{"formula": "La", "sg": "Im-3m", "xc": "PBE", "volume [Å³ per atom]": 39, "experiment": "La (Fm-3m): volume = 37.03 Å³/atom (diffraction)"}